DFT results

We ran DFT (r2SCAN) on cadmium polonide (F$\bar{4}$3m, #216) and found that its V/N is 38.5 Å3/atom. In the lab, it shows a volume of 37.01 Å³/atom (diffraction). When interstitial C in CdZn$_{4}$Te$_{4}$Se (Imm2, #44) is calculated with r²SCAN+rVV10, the V(host + one C atom) − V(host) is 7.7 Å3 and the M$_{tot}$(host cell + one C atom) − M$_{tot}$(host cell) is 0.00 μ_B.